DFT results

With r²SCAN, we obtain for MgCd5Se4Te2 (space group P31m, No. 157) a computed direct gap E_g,dir of 1.213 eV.

Calculations on Ra2SrWO6 (space group C2/m, No. 12) with r²SCAN yield a computed direct gap E_g,dir of 3.323 eV.

Calculations on Ag2SrCdCl6 (space group R3, No. 146) with DD-r²SCANH yield a computed direct gap E_g,dir of 5.264 eV.

With GW (G₀W₀@HSE06), we obtain for GeSi5 (space group I-4m2) a computed direct gap E_g,dir of 1.324 eV.

With r²SCANh, we obtain for PtSe2Cl6 (space group P-1, No. 2) a computed direct gap E_g,dir of 2.487 eV.

With HSEsol, we obtain for Al3As2Sb (space group I-4m2, No. 119) (under 4 GPa) a computed direct gap E_g,dir of 1.870 eV.

With HSE, we obtain for LiBa2CuSb2 (space group P-6m2) a computed direct gap E_g,dir of 1.054 eV and a m_h* (harmonic average over directions) of 0.165 mₑ.

With HSE, we obtain for BaMgPt2O6 (space group Amm2, No. 38) a computed direct gap E_g,dir of 2.608 eV.

With r²SCAN+D3(BJ), we obtain for Mg2Zn3Se4Te (space group R3m, No. 160) (-2.4% uniaxial strain parallel to [1-100]) a computed direct gap E_g,dir of 1.018 eV.

When GeBi4Te7 (P-3m1) is measured, the band gap is 0.21 eV (powder, temperature dependence of resistivity in the intrinsic region). With evGW0@PBEsol, we obtain for GeBi4Te7 (space group P-3m1, No. 164) a computed direct gap E_g,dir of 0.769 eV.

Calculations on Sc2Ga3N5 (space group Imm2, No. 44) (using the Sc2Al3N5 cell parameters) with r²SCAN+SOC yield a computed direct gap E_g,dir of 3.010 eV.

Calculations on SrThCl6 (space group R-3) with HSE yield a computed direct gap E_g,dir of 6.741 eV.